DFT results

With HSE06+D3, we obtain for Zn2SiS4 in Pnma, #62 a calculated bandgap of 3.84 eV. Calculations on ordered NdMg0.5Zn0.5SbO in P-4m2, #115 with DFT-HSE06 (remark: 4f levels left out) yield a calculated bandgap of 1.15 eV. With DFT-HSE06, we obtain for cubic spinel copper ferrite a calculated bandgap of 1.76 eV. Calculations on orthorhombic barium plutonate with r2SCAN+rVV10 yield a calculated bandgap of 0.84 eV. With DFT-HSE06, we obtain for Rb31Ga(BF4)2Br24Cl6 in R3m, #160 a calculated bandgap of 4.69 eV. Calculations on HfAs2O7 (hafnium pyroarsenate) in P212121, #19 with DFT-HSE06 yield a calculated bandgap of 6.02 eV. With DFT-r2SCAN, we obtain for Mn2Sb (dimanganese antimonide) in Cmcm, #63 a calculated bandgap of 0.00 eV. With DD-r2SCANH with spin-orbit coupling, we obtain for Ca5Cu2Ga2As4S2 in R3m a calculated bandgap of 0.51 eV. With DFT-HSE06, we obtain for La3IrO6 in Ia-3, #206 a calculated bandgap of 1.87 eV. With DD-r2SCANH with spin-orbit coupling, we obtain for Ga2S3 (gallium(III) sulfide) in I-4, #82 a calculated bandgap of 3.94 eV. In experiments on Ga2S3 (Cc), the band gap is 3.2 eV. Calculations on CaSb2O4 in C2/m, #12 with DFT-r2SCAN yield a calculated bandgap of 3.12 eV. Calculations on inverse perovskite Ba3SiO with DFT-HSE06 yield a calculated bandgap of 0.67 eV. Experiment gives it a band gap of 0.62 eV (orthorhombic inverse perovskite, ceramic, 300 K, diffuse reflectance). Calculations on LaCuO2 in P63/mmc, #194 with DFT-PBEsol yield a calculated bandgap of 2.39 eV. With DFT-HSE06, we obtain for CsAgHfTe3 in P21/m a calculated bandgap of 0.80 eV. Calculations on ordered Mg0.4Zn0.6Te0.2S0.8 in P1, #1 with DFT-HSE06 yield a calculated bandgap of 3.33 eV. Calculations on Sr5V3O13 in P63/m, #176 with DFT-HSE06 yield a calculated bandgap of 3.48 eV. With r2SCAN+rVV10, we obtain for Al2SeS2 in Cc, #9 a calculated bandgap of 2.65 eV. Calculations on white phosphorus in P-1, #2 with DFT-HSE06 yield a calculated bandgap of 3.76 eV. In the lab, it shows a band gap of 1.9 eV (fibrous red phosphorus). With DFT-r2SCAN, we obtain for Zr2N2Po in P42/nmc a calculated bandgap of 0.51 eV. Calculations on Hf3Os2Bi in P4/mmm, #123 with DFT-r2SCAN yield a calculated bandgap of 0.00 eV. With DFT-HSE06, we obtain for BaZn4S5 in P213 a calculated bandgap of 3.14 eV. With DFT-HSE06, we obtain for H2SiCO in Pnma, #62 a calculated bandgap of 6.09 eV. Calculations on BeGeN2 in Pmc21 with DFT-HSE06 yield a calculated bandgap of 4.81 eV. Measurements on it find a band gap of 4.9 eV (powder, diffuse reflectance). Calculations on C15 CaNi2 in Fd-3m, #227 with DFT-r2SCAN yield a calculated bandgap of 0.00 eV. As measured, it has a band gap of 0 eV (a metal, no gap). Calculations on GaAs (gallium arsenide) with DFT-HSE06 yield a calculated bandgap of 1.34 eV. Measurements on GaAs (F-43m) find a band gap of 1.43 eV (sphalerite, at Γ). With GW (G0W0 from r2SCAN), we obtain for BaH2S4 in P21 (start: r²SCAN) a calculated bandgap of 3.28 eV. Calculations on Ac4O3(O2)3 in R3c (no spin) with DFT-HSE06 yield a calculated bandgap of 4.62 eV. With r2SCANh, we obtain for Sr3MgBe5As6 in P31m, #157 a calculated bandgap of 1.48 eV. With DFT-HSE06, we obtain for Li5ScF8 in P4332 a calculated bandgap of 9.19 eV. Calculations on MgCd2O3 in P-3m1 with DFT-HSE06 yield a calculated bandgap of 2.08 eV. Calculations on YZrB4 in P6/mmm, #191 with DFT-r2SCAN yield a calculated bandgap of 0.00 eV. Calculations on Hf12Re5Os4Ag5 in P4/mmm with DFT-r2SCAN yield a calculated bandgap of 0.00 eV.